Calculated properties

AuNiSb (space group F-43m)
functional: r2SCAN
a: 6.032 Å
calculated density: 11.42 g cm⁻³
nearest-neighbor distance averaged over all atoms: 2.612 Å

Zn5S2SeTe2 (space group Cm), +1% biaxial strain in the (001) plane
functional: HSE06
a: 13.68 Å
b-axis length: 4.124 Å
lattice parameter c: 9.964 Å
calculated density: 4.977 g cm⁻³
nearest-neighbor distance averaged over all atoms: 2.434 Å
distance from zinc to the closest atom in its first coordination shell: 2.350 Å

Cu2Te2S (space group #12), (001) biaxial strain, ε = +3%
functional: r2SCAN
a: 17.23 Å
b-axis length: 4.071 Å
lattice parameter c: 6.571 Å
calculated density: 5.986 g cm⁻³
nearest-neighbor distance averaged over all atoms: 2.407 Å
distance from sulfur to the closest atom in its first coordination shell: 2.299 Å

NaAlAsH (space group #186), under 9 GPa
functional: r2SCAN
a: 3.855 Å
lattice parameter c: 9.690 Å
calculated density: 3.352 g cm⁻³
nearest-neighbor distance averaged over all atoms: 1.979 Å
distance from aluminum to the closest atom in its first coordination shell: 1.619 Å
longest center-to-vertex distance in the Al coordination polyhedron: 1.619 Å

Zr2AuAg (space group #99)
functional: r2SCAN
a: 3.511 Å
lattice parameter c: 6.469 Å
calculated density: 10.15 g cm⁻³
nearest-neighbor distance averaged over all atoms: 2.904 Å

CsKLi2ZrSe4 (space group #3), uniaxial strain ε = -3% along [100]
functional: r2SCAN
a: 6.148 Å
b-axis length: 6.339 Å
lattice parameter c: 7.588 Å
calculated density: 3.585 g cm⁻³
nearest-neighbor distance averaged over all atoms: 2.785 Å
distance from potassium to the closest atom in its first coordination shell: 3.538 Å

3R β-CuCNS (space group #160)
functional: r2SCAN
a: 3.788 Å
lattice parameter c: 16.38 Å
calculated density: 2.978 g cm⁻³
nearest-neighbor distance averaged over all atoms: 1.469 Å
lab value: a = 3.857, c = 16.449 Å (3-layer polytype, powder X-ray diffraction); CuCNS (phase not stated): density 2.85 g/cm³ (described as amorphous powder)

Al3NP2 (space group P-4m2), +3% uniaxial strain along [001]
functional: r2SCAN
a: 3.592 Å
lattice parameter c: 15.47 Å
calculated density: 2.610 g cm⁻³
nearest-neighbor distance averaged over all atoms: 2.171 Å
distance from nitrogen to the closest atom in its first coordination shell: 2.022 Å
longest center-to-vertex distance in the N coordination polyhedron: 2.026 Å

2H-BaNiO3 (space group P63/mmc)
functional: r2SCAN
a: 5.649 Å
lattice parameter c: 4.779 Å
calculated density: 6.135 g cm⁻³
nearest-neighbor distance averaged over all atoms: 2.060 Å
mean interatomic distance between nickel and its 6 nearest neighbouring atoms: 1.868 Å
lab value: a = 5.629, c = 4.811 Å (2H-BaNiO3 type)

Cs2MoOF5 (space group I4mm), -1.2% biaxial strain in the (001) plane
functional: HSE06
a: 6.510 Å
lattice parameter c: 9.368 Å
calculated density: 3.955 g cm⁻³
nearest-neighbor distance averaged over all atoms: 2.180 Å
distance from molybdenum to the closest atom in its first coordination shell: 1.688 Å
longest center-to-vertex distance in the Mo coordination polyhedron: 1.688 Å

Mg2CdZnSe4 (space group Amm2)
functional: r2SCAN
a: 4.186 Å
b-axis length: 8.405 Å
lattice parameter c: 11.82 Å
calculated density: 4.330 g cm⁻³
nearest-neighbor distance averaged over all atoms: 2.524 Å
mean interatomic distance between selenium and its 4 nearest neighbouring atoms: 2.567 Å

ScCu2Si2 (space group #139)
functional: r2SCAN
a: 3.801 Å
lattice parameter c: 10.03 Å
calculated density: 5.232 g cm⁻³
nearest-neighbor distance averaged over all atoms: 2.431 Å